Simulation summary

[PBE0] periclase (MgO) (remark: without LO-TO splitting): highest phonon wavenumber at q = 0 (without LO–TO splitting) = 393 cm⁻¹ [experiment: highest zone-centre phonon = 401 cm⁻¹ (rocksalt, powder, IR absorption)]
[HSE06] CrB-type BNb (Cmcm, #63): Debye temperature = 791 K [experiment: Debye temperature = 566 K (calorimetric, traces of Nb3B2, low-temperature specific heat)]
[HSEsol] zinc-blende BP (F-43m): ε(0) = 8 [experiment: static permittivity = 11]
[r2SCAN+D3] cubic BaF₂ (Fm3̄m, #225) (remark: without LO-TO splitting): highest phonon wavenumber at q = 0 (without LO–TO splitting) = 246 cm⁻¹ [experiment: highest zone-centre phonon = 240.9 cm⁻¹ (fluorite, single crystal, 300 K, Raman spectroscopy)]
[PET-MAD (a learned potential that was trained on r2SCAN), at its own relaxed structure and not DFT's] β-Ga2O3 (C2/m): formation energy = -2.1 eV atom⁻¹ [experiment: formation enthalpy = -1080 kJ/mol (298 K)]
[r2SCAN+D4] orthorhombic EuGeS₄Zn (Fddd, #70): magnetic moment = 0.5 μB/atom
[SCAN] cubic Ag (Fm3̄m, #225): elastic tensor component C33 = 132 GPa, elastic tensor component C44 = 46.3 GPa, elastic tensor component C66 = 46.3 GPa [experiment: C44 = 46.1 GPa (single crystal)]
[G₀W₀@r2SCAN, plus r2SCAN's shift by spin-orbit coupling] K2AgIn3Se6 (C2/c), on the r2SCAN+rVV10 structure: computed electronic band gap = 2.4 eV
[HSE06+D3] Sr(N3)2 (Fddd): computed min. direct gap = 5.05 eV
[r2SCANh] wurtzite AlN (remark: the highest polar mode's): ω_TO(Γ) = 684 cm⁻¹ [experiment: zone-centre TO phonon = 667 cm⁻¹ (wurtzite, E1, whisker, Raman scattering)]
[revPBE] PtSe2 (P-3m1) (remark: it relaxed far from the starting structure; the highest polar mode's): ω_TO(Γ) = 220 cm⁻¹
[PBE+D3] omeiite (As₂Os) (Pnnm, #58): lattice parameter along the a axis = 5.429 angstrom, lattice constant b = 6.201 angstrom, lattice parameter c = 3.011 angstrom [experiment: a = 5.412, b = 6.19, c = 3.013 Å (diffraction, on the paper's own axes)]
[r²SCAN] monoclinic CsLaO₁₂P₄ (P2₁, #4): computed electronic band gap = 6.1 eV
[LC-ωPBE] CdEr₂S₄ spinel, r²SCAN-relaxed geometry (remark: 4f levels left out): computed min. direct gap = 6.96 eV [experiment: band gap = 1.8 eV (spinel)]
[r2SCAN-L] hexagonal Na₃Sb (P6₃/mmc, #194): lattice parameter along the a axis = 5.294 angstrom, lattice parameter c = 9.409 angstrom [experiment: a = 5.36, c = 9.5 Å (α, hexagonal)]
[HSE06] zircon-type O₄PTb: volume per atom = 12 Å^3/atom [experiment: volume = 12.19 Å³/atom (diffraction)]